With PBE, we obtain for EuAuSb in P6_3/mmc a v_L of 2.96 km s⁻¹, a transverse speed of sound of 1.62 km s⁻¹ and a Debye temperature of 177 K.

When HgCr2Se4 (Fd-3m) is measured, the Debye temperature is 540 K (spinel, high temperature range). Calculations on spinel mercury chromium selenide with r²SCAN+rVV10 yield a v_L of 4.11 km s⁻¹, a transverse speed of sound of 2.01 km s⁻¹ and a Debye temperature of 236 K.

Experiment gives EuIr2Si2 (I4/mmm) a Debye temperature of 270 K (single crystal, calorimetric, low-temperature specific heat). With revPBE+D3, we obtain for EuIr2Si2 in I4/mmm a v_L of 5.14 km s⁻¹, a transverse speed of sound of 3.07 km s⁻¹ and a Debye temperature of 397 K.

In experiments on RbF (Fm-3m), the longitudinal speed of sound is 3.416 km/s (rock salt, 295 K, Hill average of single-crystal constants, ultrasonic pulse), the transverse speed of sound is 1.828 km/s (rock salt, 295 K, Hill average of single-crystal constants, ultrasonic pulse) and the Debye temperature is 212 K (NaCl structure, 298 K, from elastic constants). Calculations on rock salt rubidium fluoride with LDA yield a v_L of 3.77 km s⁻¹, a transverse speed of sound of 1.97 km s⁻¹ and a Debye temperature of 232 K.

When Ni2ZrSn (Fm-3m) is measured, the Debye temperature is 318 K (calorimetric, low-temperature specific heat). Calculations on Ni2ZrSn in Fm-3m with optB88-vdW yield a v_L of 4.91 km s⁻¹, a transverse speed of sound of 2.27 km s⁻¹ and a Debye temperature of 300 K.

Experimentally, FeSe2 (Pnnm) has a Debye temperature of 366 K (calorimetric, near 0 K, from T^3 law). Calculations on ferroselite (iron diselenide) with LDA yield a v_L of 6.21 km s⁻¹, a transverse speed of sound of 3.79 km s⁻¹ and a Debye temperature of 496 K.

Measurements on CoSe2 (Pa-3) find a Debye temperature of 345 K (calorimetric, low-temperature specific heat). Calculations on trogtalite (cobalt diselenide) with LAK yield a v_L of 4.41 km s⁻¹, a transverse speed of sound of 2.62 km s⁻¹ and a Debye temperature of 315 K.

When La3Te4 (I-43d) is measured, the Debye temperature is 205 K (calorimetric, low-temperature heat capacity). Calculations on Th3P4-type La3Te4 with r²SCAN+D4 yield a v_L of 3.60 km s⁻¹, a transverse speed of sound of 1.88 km s⁻¹ and a Debye temperature of 196 K.

In the lab, Ti2GeC (P63/mmc) shows a Debye temperature of 728 K (211 MAX phase, from elastic constants). With PBE, we obtain for Ti2GeC MAX phase a v_L of 7.30 km s⁻¹, a transverse speed of sound of 4.37 km s⁻¹ and a Debye temperature of 605 K.

With PBE, we obtain for trirutile cobalt(II) antimonate a v_L of 6.64 km s⁻¹, a transverse speed of sound of 3.64 km s⁻¹ and a Debye temperature of 522 K.

Calculations on spinel CuRh2S4 with r²SCAN+D3 yield a v_L of 5.54 km s⁻¹, a transverse speed of sound of 2.53 km s⁻¹ and a Debye temperature of 332 K.

Calculations on GdAgGe in P-62m with optB86b-vdW yield a v_L of 4.13 km s⁻¹, a transverse speed of sound of 2.36 km s⁻¹ and a Debye temperature of 283 K.